DFT results

La2SbTe (P4/mmm, tetragonal); PET-OMat-S (machine-learned potential); energy of formation: -1.47 eV/atom
AuSn2 (Pnnm, orthorhombic), +4.5% biaxial strain in the (010) plane; hybrid DFT (HSE06); volume: 26.3 Å³/atom; vs experimental value: unstrained AuSn2 (Pbca): volume 23.72 Å³/atom (diffraction)
BiSb3Te6 (Pm, monoclinic); HSE06+D3(BJ); mean electron mass: 0.10 m_e
MnGaSi (I4/mmm, tetragonal), -2% biaxial strain in the (001) plane; hybrid DFT (HSE06); calculated band gap: 0.00 eV
ordered Zr0.5Ti0.5PtSi (P-4m2, tetragonal); MACE-MPA-0+D3(BJ) (machine-learned potential); shear modulus (Hill average): 66.68 GPa; Young's modulus (Hill average): 179.5 GPa; elastic constant C11: 287.1 GPa; elastic constant C12: 140.0 GPa; elastic constant C13: 156.5 GPa; elastic constant C33: 265.3 GPa
BaSe3 (P4/mbm, tetragonal); DFT (PBEsol) (remark: without LO-TO splitting); top optical phonon: 189 cm-1
Ga3AlBAs5 (R3m, rhombohedral); TASK; hole mass (harmonic mean over directions): 0.172 m_e
KGeO6I (P312); PBEsol+D3(BJ); mean electron mass: 0.63 m_e
NiPt2Co (P4/mmm, tetragonal); HSE12; density of states within about 0.4 eV of the Fermi level: 0.347 states/eV per atom; spin polarisation near the Fermi level: -48.30 %; largest spin moment on one atom: 2.456 μB
As2SSe2 (R-3m, rhombohedral); M06-SX; calculated smallest direct gap: 1.144 eV
ordered Zn0.25Cd0.75P2 (P1, triclinic); DFT (PBEsol); volume: 21.9 Å³/atom
ordered In0.8Al0.2P0.6As0.4 (R3m, rhombohedral); SCAN+rVV10; hole mass (harmonic mean over directions): 0.133 m_e